First-principles data

compound & symmetry & case & experimental value & theory & remark & result \\
\hline
Au3AsS3 & R3c & - & - & DFT (PBEsol) & - & mass density 8.770 g/cm³; average distance from each atom to its closest neighbor 2.309 Å; cell parameter along the c axis 8.973 Å; average Au-site bond length (3 nearest neighbors) 2.599 Å \\
ordered Mg$_{0.5}$Zn$_{0.5}$Se & P$\bar{4}$m2, No. 115 & - & - & PET-OMAD-S (machine-learned potential) & - & V/N 24 Å^3/atom \\
NiO & Cmcm, No. 63 & - & NiO (Fm-3m): density 6.72 g/cm³ (298 K) & DFT (PBEsol) & - & mass density 7.019 g/cm³; average distance from each atom to its closest neighbor 2.063 Å; a-axis length 2.836 Å; lattice constant b 4.988 Å; cell parameter along the c axis 4.998 Å; average Ni-site bond length (4 nearest neighbors) 2.068 Å \\
IrCu & Cmmm, No. 65 & - & - & DFT (PBE) & - & mean density of states in a window of roughly ±0.2 eV centred on E$_{F}$ 1.054 states/eV per atom; average v$_{F}$ 3.902 10⁵ m/s \\
ThAu & Cmcm, No. 63 & - & - & DFT (PBEsol) & - & lowest q = 0 optical phonon frequency ν$_{opt}$ (minus sign if imaginary) 58.41 cm⁻¹ \\
MgZn2S2Te & Imm2 & - & - & DFT (PBEsol) & - & electron effective mass m* 0.15 m0 \\
FePtNi$_{2}$ & P$\bar{6}$m2, No. 187 & +2.4% uniaxial strain along [1-100] & - & DFT (PBE) & - & mean density of states in a window of roughly ±0.2 eV centred on E$_{F}$ 1.119 states/eV per atom; average v$_{F}$ 2.822 10⁵ m/s; spin polarisation near the Fermi level -66.96 %; largest local spin magnetic moment μ$_{spin}$ 2.735 μB; ΔE vs. the undeformed cell 5.540 meV/atom; uniaxial stress σ (positive in tension) 5.946 GPa \\
ZnGaAlO$_{4}$ & Imma, No. 74 & - & - & r2SCAN meta-GGA & - & V/N 10 Å^3/atom \\
cubic BaZrO$_{3}$ & Pm$\bar{3}$m, No. 221 & +2.25% uniaxial strain along [001], other dimensions held & unstrained BaZrO3 (cubic perovskite, Pm-3m): band gap 4.76 eV (UV-visible transmittance) & GW (G0W0 from PBEsol) & - & theoretical E$_{gap}$ 4.6 eV \\
Pb$_{2}$SiSe$_{4}$ & P2$_{1}$/c, No. 14 & -0.75% biaxial strain in the (001) plane & - & DFT (PBEsol) & - & theoretical minimum vertical band gap 1.383 eV \\
Re3Te2Se2Br & - & sheet & - & HSE06@PBE & - & theoretical minimum vertical band gap 1.710 eV \\
In5AlN6 & Cm & at 2.5 GPa & - & DFT (PBEsol) & - & V/N 14 Å^3/atom \\
WC-type NbN & P$\bar{6}$m2, No. 187 & -0.5% biaxial strain in the (0001) plane & - & PET-MAD-S 1.6 (machine-learned potential) & - & ΔE vs. the undeformed cell 0.984 meV/atom; mean in-plane stress σ$_{∥}$ (positive = tensile) -2.888 GPa \\
TiO$_{2}$ & P4$_{2}$/nmc, No. 137 & - & - & DFT (PBEsol) & doubtful: the cell is unstable against strain in DFT & c$_{11}$ 299.4 GPa; c$_{12}$ 331.1 GPa; c$_{13}$ 67.60 GPa; c$_{33}$ 193.9 GPa; c$_{44}$ -152.0 GPa \\
ZrSi5Ge5C & Cm & - & - & DFT-LDA & doubtful: it includes the strain energy of another functional's geometry & E$_{form}$ 0.1 eV atom⁻¹ \\
InGa2P3 & I-4m2 & - & - & PBE0@PBE & - & theoretical E$_{gap}$ 2.6 eV \\
LuNbSe$_{6}$ & Pm, No. 6 & at 2 GPa & - & PBE+D3(BJ) & - & V/N 21 Å^3/atom \\
InAlNAs & Pmm2 & - & - & r2SCAN meta-GGA & without LO-TO splitting & highest Γ-point phonon frequency 595 cm⁻¹ \\
Mg$_{2}$TlInH$_{6}$ & P4/mmm, No. 123 & - & - & DFT (PBE) & doubtful: the gap is so narrow that the bands may be inverted & electron effective mass m* 0.25 m0 \\
Rb2S3 & Cmc21 & on the lattice of Cs2S3 & - & rSCAN & - & theoretical E$_{gap}$ 1.6 eV \\
Pb$_{2}$SnTiO$_{6}$ & Fm$\bar{3}$m, No. 225 & at 3 GPa & - & DFT (PBEsol) & - & hole eff. mass (directional harmonic avg.) 0.499 m0 \\
fct CoPt & - & spins ferromagnetic & CoPt (P4/mmm): volume 13.34 Å³/atom (diffraction) & DFT (PBE) & - & V/N 14 Å^3/atom \\
rock salt PtH & - & - & - & PET-OMat-S (machine-learned potential) & - & V/N 9 Å^3/atom \\
ordered Ta$_{0.75}$Nb$_{0.25}$Co$_{2}$ & P3m1, No. 156 & - & - & LAK & - & mean density of states in a window of roughly ±0.4 eV centred on E$_{F}$ 0.851 states/eV per atom; spin polarisation near the Fermi level -30.24 %; largest local spin magnetic moment μ$_{spin}$ 1.779 μB \\
PtCoCu$_{2}$ & R3m, No. 160 & - & - & EAM (force field) & - & arithmetic mean of the Voigt and Reuss shear moduli 45.10 GPa; Young's modulus E in the Hill approximation 122.5 GPa; c$_{11}$ 226.4 GPa; c$_{12}$ 117.8 GPa; c$_{13}$ 92.54 GPa; c$_{33}$ 239.8 GPa \\
HfMnB & P$\bar{6}$2m, No. 189 & - & - & DFT (PBEsol) & - & magnetic moment 0.5 Bohr magnetons per atom \\
TiTaVSi6 & P2 & - & - & AM05 & - & mean density of states in a window of roughly ±0.2 eV centred on E$_{F}$ 0.290 states/eV per atom \\
KVS$_{2}$ & R3m, No. 160 & - & - & DFT (PBE) & - & magnetic moment 0.5 Bohr magnetons per atom \\
Li$_{3}$Au & Fm$\bar{3}$m, No. 225 & - & - & PBE+D4 & - & c$_{44}$ 30.51 GPa; ν$_{H}$ 0.354 \\
Ir$_{6}$GeSi$_{2}$ & P$\bar{6}$2m, No. 189 & - & - & SCAN & doubtful: it includes the strain energy of another functional's geometry & E$_{form}$ -0.1 eV atom⁻¹ \\
PbI2 & - & sheet, +1% biaxial strain in its plane & - & PBE+D3(BJ) & - & CBM depth below vacuum 3.9 eV \\
Sr4ScNbO8 & C2/m & +1% uniaxial strain along [010] & - & PET-OMAD-S (machine-learned potential) & - & ΔE vs. the undeformed cell 0.984 meV/atom; uniaxial stress σ (positive in tension) 2.168 GPa \\